Computed values

NaBiHf2O6 in P4/mmm, No. 123 (at 5 GPa) was studied in r2SCAN meta-GGA, where its volume equals 13.1 Å³ per atom.

Within MACE-MPA-0 (machine-learned potential), InGaAlP3 in P3m1, No. 156 (P3m1 order with 17% unlike pairs) is found to have a volume of 22.7 Å³ per atom.

Within DFT (PBEsol), CsBrF in I4/mmm (-1.5% biaxial strain in the (001) plane) is found to have a volume of 29.2 Å³ per atom.

Within GFN1-xTB (tight binding), GeSi7 in P-4m2 (-1% biaxial strain in the (001) plane) is found to have a volume of 22.0 Å³ per atom.

Within DFT (PBEsol), Sn5Ge6Si3 in R3m, No. 160 (-1.5% biaxial strain in the (0001) plane) is found to have a volume of 25.6 Å³ per atom.

ScGaAl2O6 in R3 (+1.5% biaxial strain in the (0001) plane) was studied in DFT (PBE), where its volume equals 10.1 Å³ per atom.

Within rSCAN, WNi in P4/mmm, No. 123 (-1.6% biaxial strain in the (001) plane) is found to have a volume of 12.8 Å³ per atom.

Within PET-MAD-S 1.6 (machine-learned potential), CsW3Cl9 in P-3, No. 147 (+1.6% biaxial strain in the (0001) plane) is found to have a volume of 26.8 Å³ per atom.

TcN in Pm-3m, No. 221 (at 6 GPa) was studied in DFT (PBE), where its volume equals 10.7 Å³ per atom.

InAlN2 in P3m1, No. 156 (+1.5% uniaxial strain along [0001]) was studied in MACE-MPA-0 (machine-learned potential), where its volume equals 13.3 Å³ per atom.

TaAs in P63/mmc, No. 194 was studied in MACE-MPA-0 (machine-learned potential), where its volume equals 17.2 Å³ per atom.

NaH2OCl in Cmcm, No. 63 was studied in DFT (PBEsol), where its volume equals 13.7 Å³ per atom.

Sr2MgIrO6 in Fm-3m (+1% biaxial strain in the (111) plane) was studied in DFT (PBE), where its volume equals 12.7 Å³ per atom.

Within DFT-LDA, orthorhombic SiSe2 in Ibam (+1.5% biaxial strain in the (001) plane) (remark: doubtful: it relaxed to a cell whose proportions differ from the given one's by over 8%) is found to have a volume of 26.6 Å³ per atom. Experimentally, unstrained SiSe2 (Ibam) has a volume of 28.28 Å³/atom (diffraction).

Within MACE-MPA-0 (machine-learned potential), vacancy-ordered double perovskite Cs2PdI6 (+2% uniaxial strain along [110]) is found to have a volume of 44.9 Å³ per atom.

Within CHGNet 0.3.0 (machine-learned potential), RbNbF3 in Pm-3m, No. 221 (-1.2% uniaxial strain along [110]) is found to have a volume of 17.5 Å³ per atom.

CuSnAl in Fmmm, No. 69 was studied in PET-MAD-S 1.6 (machine-learned potential), where its volume equals 17.5 Å³ per atom.

Within DFT (PBEsol), Fe4SeTe3 in P-6m2, No. 187 is found to have a volume of 16.7 Å³ per atom.

Within DFT (PBEsol), Na2Li2OI2 in I4/mmm, No. 139 is found to have a volume of 21.6 Å³ per atom.

GeSi5 in P3m1, No. 156 was studied in optB88-vdW, where its volume equals 20.9 Å³ per atom.

Within DFT-LDA, Ag3Sn in P-6m2, No. 187 is found to have a volume of 18.1 Å³ per atom. In the lab, Ag3Sn (Pmmn) shows a volume of 18.49 Å³/atom (diffraction).

Within SevenNet-0+D3(BJ) (machine-learned potential), PbTiO4 in Cmmm, No. 65 is found to have a volume of 12.3 Å³ per atom.

Within DFT (PBE), MgZnO2 in P3m1, No. 156 (+0.8% biaxial strain in the (0001) plane) is found to have a volume of 12.4 Å³ per atom.

Within DFT (PBEsol), InGaSb2 in P3m1, No. 156 is found to have a volume of 31.6 Å³ per atom.

In2AlGaO6 in R3, No. 146 was studied in DFT (PBEsol), where its volume equals 10.9 Å³ per atom.

PbSrZr2O6 in I-42m, No. 121 was studied in DFT (PBE), where its volume equals 14.3 Å³ per atom.

Within MACE-MPA-0 (machine-learned potential), RuNiGeSi in Pm is found to have a volume of 13.7 Å³ per atom.

Ga3AlP4 in R3m, No. 160 was studied in DFT (PBEsol), where its volume equals 20.2 Å³ per atom.

B2NP in R3m, No. 160 was studied in MACE-MPA-0 (machine-learned potential), where its volume equals 9.0 Å³ per atom.

Within DFT (PBEsol), GaAlAs2 in P-4m2 (-4.5% biaxial strain in the (001) plane) is found to have a volume of 21.7 Å³ per atom.

Within r2SCAN meta-GGA, α-CdIn2Se4 (-0.5% biaxial strain in the (001) plane) is found to have a volume of 29.2 Å³ per atom.

Al4Ga3As7 in R3m, No. 160 (R3m order with 29% unlike pairs) was studied in PET-OMat-S (machine-learned potential), where its volume equals 23.7 Å³ per atom.